1T-HfSe2 (P-3m1), sheet, 2 layers / r2SCAN+rVV10 / computed energy band gap 0.9 eV; vs measured: bulk HfSe2 (CdI2-type layered hexagonal, P-3m1): band gap 1.22 eV (single crystal, 300 K, optical absorption)
(010) ordered GeS0.2Te0.8 surface (Cm), 8.3 Å slab / hybrid DFT (HSE06) / computed energy band gap 1.3 eV
(110) zinc blende cadmium(II) telluride surface, 11.5 Å slab / HSE06@PBE / computed energy band gap 2.0 eV; vs measured: bulk CdTe (cubic, F-43m): band gap 1.45 eV
cesium silicofluoride (Cs2SiF6) (Fm-3m), (110)-oriented surface, 9.4 Å slab / HSE06@PBE / computed energy band gap 8.4 eV
chalcopyrite zinc tin antimonide / HSEsol / computed energy band gap 0.5 eV; vs measured: band gap 0.4 eV (chalcopyrite, 298 K)
ordered Al0.75Ga0.25Sb0.5As0.5 (Cmm2) / HSE06@PBE / computed energy band gap 1.1 eV
(110) zinc blende gallium monoarsenide surface (F-43m), 8.2 Å slab / DFT (PBE) / computed energy band gap 1.1 eV; vs measured: bulk GaAs (F-43m): band gap 1.4 eV (300 K)
hexagonal Y2O2S (P-3m1), (11-20) surface, 3.8 Å film / HSE06@PBE / computed energy band gap 3.9 eV; vs measured: bulk Y2O2S (P-3m1): band gap 4.6 eV
beta-NaFeO2-type zinc germanium dinitride / DFT (LDA) / computed energy band gap 2.0 eV; vs measured: band gap 3.2 eV
MnReS4 (P-1) / vdW-DF-C09 / computed energy band gap 0.6 eV
pyrite-type platinum diphosphide / DFT (LDA) / computed energy band gap 1.1 eV
BiSeCl (Pnma), (010) surface, 6.2 Å film / HSE06@PBE / computed energy band gap 2.2 eV
Ru2Cu3Al5 (C2/m), (100) surface, 18.2 Å film / DFT (r2SCAN) / computed energy band gap 0.0 eV
(11-20) ordered HgS0.5Se0.5 surface (P3m1), 4.3 Å slab / DFT (PBE) / computed energy band gap 1.5 eV
(100) rutile tin(IV) oxide surface, 9.5 Å slab / HSEsol / computed energy band gap 3.0 eV; vs measured: SnO2 (P42/mnm): band gap 3.5 eV (n-type electrode)
3R-MoSSe (R3m), sheet, 3-layer slab / HSE06@PBE / computed energy band gap 0.9 eV; vs measured: MoSSe (P3m1): optical gap 1.78 eV (film, 1 layer, 0 K, photoluminescence of the neutral exciton)